| formula | space group | method | result | experiment |
|---|---|---|---|---|
| KRu2As2 | I4/mmm | r2SCAN | modulus of elasticity in shear 23 GPa; elastic modulus (E) 59 GPa | - |
| Li2ZrBr4Cl2 | C2/c | diffusion Monte Carlo on cohesion (with LDA's fixed nodes, against r2SCAN) | change in cohesive energy on going from DFT to diffusion QMC 0.06 eV atom⁻¹ | - |
| Co2Be3Si | C2 | r2SCAN | net spin moment 0.00 μB/atom | - |
| Mg3V2O5 | R3m | r2SCAN+U | net spin moment 0.00 μB/atom | - |
| TaO2Cl | Cmcm | r2SCAN+rVV10 | average sound velocity v_m 2.27 km s⁻¹; highest acoustic velocity v_max over all propagation directions 8.12 km s⁻¹; slowest speed of sound in any crystal direction 1.38 km s⁻¹; polycrystalline acoustic impedance 28.6 MRayl; Cahill's glass limit of the phonon thermal conductivity at 300 K 0.78 W m-1 K-1 | - |
| Hf2NbTe2 | I4/mmm | PBE | net spin moment 0.00 μB/atom | - |
| LuMgNi4 | F-43m | PBEsol | density ρ 8.99 g/cm3; density of states at the Fermi level 0.76 per eV per atom | - |
| Na2MgI4 | I-4 | HSE06 | calculated electronic band gap 4.68 eV | - |
| Li2BaGeS4 | I-42m | HSEsol | calculated E_g (direct) 3.11 eV; density ρ 3.35 g/cm3; ΔE vs. competing phases -27 meV/atom | band gap 3.66 eV (powder), density 3.303 g/cm³ (tetragonal, calculated from X-ray cell) |
| Tl2CO3 | Cmc21 | r2SCAN | enthalpy of formation -1.18 eV atom⁻¹ | Tl2CO3 (C2/m): formation enthalpy -699.6 kJ/mol, or -1.208 eV/atom (298.15 K) |
| Cr7O12 | P-1 | r2SCAN+U | calculated electronic band gap 0.00 eV | - |
| Heusler ScCu2Ga | - | the RPA on formation and cohesion (on PBEsol's orbitals) | atomisation energy per atom within the random phase approximation (RPA) 3.59 eV atom⁻¹; formation energy E_f at the RPA level -0.41 eV atom⁻¹ | - |